DFT results

Formula; Symmetry; Theory; Result; measured
cubic lanthanum dihydride; -; LDA; "elastic stiffness coefficient c44 47.48 GPa; Poisson's ratio (Voigt–Reuss–Hill average) 0.300; longitudinal acoustic velocity (polycrystalline average) 4.549 km/s; speed of sound (shear waves, polycrystal) 2.429 km/s; ΘD (elastic) 332.8 K"; Debye temperature = 243 K
Zn2HgTe3; I-4m2; PET-OMat-S (machine-learned potential); "elastic stiffness coefficient c44 26.00 GPa; Poisson's ratio (Voigt–Reuss–Hill average) 0.296; longitudinal acoustic velocity (polycrystalline average) 3.195 km/s; speed of sound (shear waves, polycrystal) 1.719 km/s; ΘD (elastic) 180.2 K"; -
LaTaO₂Te₂; R-3m; SevenNet-l3i5 (machine-learned potential); "elastic stiffness coefficient c44 26.36 GPa; Poisson's ratio (Voigt–Reuss–Hill average) 0.381; longitudinal acoustic velocity (polycrystalline average) 4.308 km/s; speed of sound (shear waves, polycrystal) 1.891 km/s; ΘD (elastic) 231.2 K"; -
HfPtSi; F-43m; r2SCAN; "elastic stiffness coefficient c44 88.35 GPa; Poisson's ratio (Voigt–Reuss–Hill average) 0.316; longitudinal acoustic velocity (polycrystalline average) 4.771 km/s; speed of sound (shear waves, polycrystal) 2.473 km/s; ΘD (elastic) 310.8 K"; -
Cd2ZnS2Se; P3m1; Stillinger-Weber (force field); "elastic stiffness coefficient c44 32.04 GPa; Poisson's ratio (Voigt–Reuss–Hill average) 0.281; longitudinal acoustic velocity (polycrystalline average) 4.856 km/s; speed of sound (shear waves, polycrystal) 2.682 km/s; ΘD (elastic) 309.1 K"; -
HfTi₂N₃; I4/mmm; PET-MAD-S 1.6 (machine-learned potential); "elastic stiffness coefficient c44 111.2 GPa; Poisson's ratio (Voigt–Reuss–Hill average) 0.245; longitudinal acoustic velocity (polycrystalline average) 7.183 km/s; speed of sound (shear waves, polycrystal) 4.173 km/s; ΘD (elastic) 631.9 K"; -
BiRuO3; R3c; MACE-MPA-0 (machine-learned potential); elastic stiffness coefficient c44 48.16 GPa; -
HfSnSi₂O₈; I-4m2; SevenNet-0 (machine-learned potential); "elastic stiffness coefficient c44 83.76 GPa; Poisson's ratio (Voigt–Reuss–Hill average) 0.304; longitudinal acoustic velocity (polycrystalline average) 7.338 km/s; speed of sound (shear waves, polycrystal) 3.894 km/s; ΘD (elastic) 581.5 K"; -
gold; -; PBE; "elastic stiffness coefficient c44 26.75 GPa; Poisson's ratio (Voigt–Reuss–Hill average) 0.436; longitudinal acoustic velocity (polycrystalline average) 3.015 km/s; speed of sound (shear waves, polycrystal) 1.013 km/s; ΘD (elastic) 131.1 K"; C44 = 42 GPa (fcc), Poisson's ratio = 0.42 (fcc, as drawn), longitudinal speed of sound = 3.24 km/s (approximate), transverse speed of sound = 1.2 km/s (polycrystal, 295 K), Debye temperature = 175 K (resistivity, electrical conductivity)
WZ aluminum arsenide; -; MACE-MPA-0 (machine-learned potential); "elastic stiffness coefficient c44 29.13 GPa; Poisson's ratio (Voigt–Reuss–Hill average) 0.323; Vickers hardness predicted by an empirical model 5.205 GPa; longitudinal acoustic velocity (polycrystalline average) 6.046 km/s; speed of sound (shear waves, polycrystal) 3.095 km/s; ΘD (elastic) 360.3 K"; "AlAs (F-43m): Poisson's ratio = 0.27, Knoop hardness = 5 GPa, longitudinal speed of sound = 5.7 km/s (approximate, derived from GaAs/AlAs superlattice line frequencies with elastic model, along growth axis, Raman folded acoustic phonons); AlAs (sphalerite, F-43m): Debye temperature = 417 K"
B2 AlRu; Pm-3m; PBE; "elastic stiffness coefficient c44 127.9 GPa; Poisson's ratio (Voigt–Reuss–Hill average) 0.275; longitudinal acoustic velocity (polycrystalline average) 6.649 km/s; speed of sound (shear waves, polycrystal) 3.705 km/s; ΘD (elastic) 515.4 K"; Poisson's ratio = 0.28 (polycrystal, experimental column of Table 8)
Ni2Pd; P-6m2; EAM (force field); "elastic stiffness coefficient c44 38.48 GPa; Poisson's ratio (Voigt–Reuss–Hill average) 0.338; longitudinal acoustic velocity (polycrystalline average) 4.542 km/s; speed of sound (shear waves, polycrystal) 2.247 km/s; ΘD (elastic) 323.2 K"; -
molybdenum; -; PBEsol; elastic stiffness coefficient c44 108.8 GPa; C44 = 110 GPa (bcc, single crystal, 298 K)
palladium; -; r2SCAN; "elastic stiffness coefficient c44 60.17 GPa; Poisson's ratio (Voigt–Reuss–Hill average) 0.400; longitudinal acoustic velocity (polycrystalline average) 4.502 km/s; speed of sound (shear waves, polycrystal) 1.839 km/s; ΘD (elastic) 251.4 K"; C44 = 72 GPa (single crystal), Poisson's ratio = 0.39 (fcc, 298 K, annealed), longitudinal speed of sound = 4.68 km/s (polycrystal), transverse speed of sound = 1932 m/s (polycrystal, 293 K), Debye temperature = 274 K (compiled low-temperature limit)
Cd2Mg2S3Te; P3m1; PET-OMat-S (machine-learned potential); elastic stiffness coefficient c44 14.93 GPa; -
PtIrAl; P3m1; PET-OMat-S (machine-learned potential); "elastic stiffness coefficient c44 71.78 GPa; Poisson's ratio (Voigt–Reuss–Hill average) 0.311; longitudinal acoustic velocity (polycrystalline average) 4.651 km/s; speed of sound (shear waves, polycrystal) 2.437 km/s; ΘD (elastic) 331.2 K"; -